crystal & space group & case & functional & remark & result & expt. \\
\hline
strontium lanthanum nickel oxide SrLaNiO4 & I4mm & double counting: following, bands: r2scan, kelvin: 600 & r2SCAN+DMFT at 600 K, paramagnetic, with an assumed rate for phonons & - & electrical resistivity ρ of the paramagnetic phase at 600 K from DMFT 199 μΩ·cm & - \\
Tl2SnCl6 & Fm-3m & (210) surface & r2SCAN & - & surface energy σ 0.13 J/m2 & - \\
RbAuZn intermetallic & P-3m1 & - & r2SCAN & - & magnetic moment 0.00 μB per atom & - \\
strontium bismuth oxide Sr7Bi3O2 & I4/mmm & - & r2SCAN+rVV10 & - & mean atomic volume 29.6 A^3/atom & - \\
Mg2BeP2 & P63/mmc & - & r2SCAN with independent particles and G0W0's gap, at 589 nm & - & refractive-index anisotropy Δn at 589 nm (when below the direct energy gap) 0.135; n at 589 nm (for ħω < direct Eg) 2.71 & - \\
K2MoO2F4 & Cm & (010)-oriented surface & r2SCAN+rVV10 & - & surface energy σ 0.48 J/m2 & - \\
Ca4Cu3NiV4O16(OH)4 & P-1 & - & r2SCAN & - & compression modulus 93 GPa & - \\
magnesium gold oxide MgAu2O4 & I41/a & - & r2SCANh & - & magnetic moment 0.00 μB per atom & - \\
Hg2CdS3 & C2 & (112) surface & r2SCAN & - & surface energy σ 0.32 J/m2 & - \\
YSc(BO3)2 & R-3 & - & G0W0 with spin-orbit coupling & - & computed energy band gap 8.03 eV & - \\
ThCu2P2 & P-3m1 & - & LAK & - & mean atomic volume 18.8 A^3/atom & volume 18.18 Å³/atom (diffraction) \\
zirconium oxide Zr2O & Pnnm & (110)-oriented surface & r2SCAN & - & work function φ 3.37 eV & - \\
NaPb2IO6 & Pa-3 & (111)-oriented surface & r2SCAN & perhaps lowered by a distortion & surface energy σ 0.55 J/m2 & - \\
tin niobium telluride SnNb2Te4 & P21/c & - & HSE06 & - & computed energy band gap 0.10 eV & - \\
MgGa2SiN4 & R-3 & - & r2SCAN & - & heat of formation -0.67 eV/atom & - \\
Sc3MgZr4Tc16 & P3m1 & - & r2SCAN & - & mean atomic volume 16.8 A^3/atom & - \\
ordered Mg0.125Cd0.875Te & F-43m & - & r2SCAN+rVV10 & - & mean atomic volume 34.4 A^3/atom & - \\
Ag4Co3IrO8 & R-3m & - & r2SCAN+U & - & compression modulus 179 GPa & - \\
AgCuB2Se4 & I-4 & temperature: 300 & Boltzmann equation in PET-MAD, on a structure that the potential relaxed and DFT didn't & - & average lattice thermal conductivity at room temperature from the Boltzmann transport equation with a machine-learned potential 1.95 W/m·K; BTE-calculated κ_latt in the direction of easiest heat flow at room temperature (ML interatomic potential) 1.97 W/m·K; lattice thermal conductivity along the least conductive direction at room temperature (BTE, machine-learned potential) 1.93 W/m·K; max-to-min anisotropy ratio of the phonon thermal conductivity at room temperature from BTE calculations with a machine-learned force field 1.02; average lattice thermal conductivity without isotope scattering at room temperature from the Boltzmann transport equation with a machine-learned interatomic potential 2.04 W/m·K; average phonon linewidth as a percentage of frequency at room temperature from a BTE calculation with a machine learning potential (MLP) 2.62 % & - \\
Ga2Ti6O13 & C2/m & - & r2SCAN & - & heat of formation -2.90 eV/atom & - \\
Cs4CdGa12Sb6P4 & Cm & - & HSE06 & - & computed energy band gap 0.87 eV & - \\
LiHfRhSn intermetallic & F-43m & - & r2SCAN+rVV10 & - & mean atomic volume 16.3 A^3/atom & - \\
Y2Cu3Zn8Al6 intermetallic & R-3m & - & r2SCAN & - & ρ(300 K) for 8 nm × 8 nm wire from r2SCAN 33.5 μΩ·cm & - \\
α-MoO3 & - & - & r2SCAN+rVV10 & - & modulus of elasticity in shear 49 GPa; Young's modulus (Y) 116 GPa & - \\
Fe3Co2Al & P4/mmm & - & r2SCAN & - & mean atomic volume 11.5 A^3/atom & - \\
MgB12C2 & Imma & - & HSE06 & - & computed energy band gap 2.94 eV & - \\
GaGeAsSe & R3m & - & r2SCAN+rVV10 & - & heat of formation -0.28 eV/atom & - \\
cesium samarium rhenium nitride Cs2SmReN4 & P21/m & - & r2SCAN & - & κph,a (300 K, r2SCAN BTE) 0.93 W/m·K; κL along b at room temperature (r2SCAN, phonon BTE) 1.65 W/m·K; lattice thermal conductivity κL in the c direction at room temperature from the phonon BTE with the r2SCAN functional 1.65 W/m·K; thermal-conductivity-weighted median phonon mean free path at room temperature from r2SCAN BTE calculations 11.6 nm; isotopically pure average lattice thermal conductivity at room temperature (r2SCAN, BTE) 1.41 W/m·K; 4-phonon to total scattering rate ratio for heat-carrying modes (phonon BTE, r2SCAN, 300 K) 13.2 % & - \\
TiCu3Si & P4/nmm & - & r2SCAN & - & calculated density 6.91 g/cm3; decomposition energy (negative if stable) 27 meV/atom; E_coh 4.52 eV/atom; DOS at the Fermi level 0.38 per eV per atom & - \\
ordered In0.25Ga0.75N & P-4m2 & temperature: 300 & r2SCAN & - & lattice thermal conductivity along the most conductive direction at room temperature (BTE, r2SCAN) 105.78 W/m·K; isotopically pure average lattice thermal conductivity at room temperature (r2SCAN, BTE) 105.94 W/m·K; 4-phonon to total scattering rate ratio for heat-carrying modes (phonon BTE, r2SCAN, 300 K) 5.0 %; thermal-conductivity-weighted median phonon mean free path at room temperature from r2SCAN BTE calculations 161.4 nm; κph,a (300 K, r2SCAN BTE) 105.78 W/m·K; κL along b at room temperature (r2SCAN, phonon BTE) 105.78 W/m·K & In0.25Ga0.75N (alloy, P63mc): thermal conductivity 2.8 W/(m K) (film, 608 nm, 295 K, time-domain thermoreflectance) \\
In5Ta5O4(CN2)F20 & Cm & - & HSE06, of the electrons alone, at long wavelengths & - & linear birefringence 0.284; RI 1.625 & - \\
PbSnGeTe3 & Cm & - & HSE06 & - & computed Eg (direct) 0.93 eV & - \\